| compound | symmetry | system | functional | B0 [GPa] | measured |
|---|---|---|---|---|---|
| B1 cadmium oxide | - | - | PBE | 127 | bulk modulus = 150 GPa (powder, high-pressure X-ray diffraction) |
| ordered In₀.₄Ga₀.₆P₀.₈As₀.₂ | Imm2 | - | PET-OMat-S+D3(BJ) (machine-learned potential) | 70 | - |
| Au (gold) | Fm3̄m | - | PET-OMAD-S (machine-learned potential) | 161 | bulk modulus = 173.5 GPa (single crystal, from literature single-crystal elastic constants) |
| ordered GaAs₀.₅Sb₀.₅ | P4̄m2 | same cell size and shape as In₂AsSb | PET-OMat-S (machine-learned potential) | 17 | - |
| ThVB₄ | Cmmm | - | r²SCAN | 216 | - |
| Ti₄RuNi₃Si₄ | Pm | - | MACE-MPA-0 (machine-learned potential) | 166 | - |
| ScAlO₃ (scandium aluminate) | R3m | - | vdW-DF2 | 173 | ScAlO3 (GdFeO3-type perovskite, Pnma): bulk modulus = 218 GPa (isothermal, from high-pressure compression) |
| face-centered cubic rhodium | - | - | WC | 291 | bulk modulus = 270.4 GPa (measurement temperature between 1 and 300 K) |
| Ti3Si3N8 | P-6 | - | PET-OMat-S+D3(BJ) (machine-learned potential) | 177 | - |
| K2PdC2 | P-3m1 | - | PBEsol | 38 | - |
| stishovite (silica) | P4₂/mnm | - | PBE | 270 | bulk modulus = 316 GPa (stishovite, adiabatic) |
| IrNiGe2 | P21/m | - | PET-OMat-S (machine-learned potential) | 146 | - |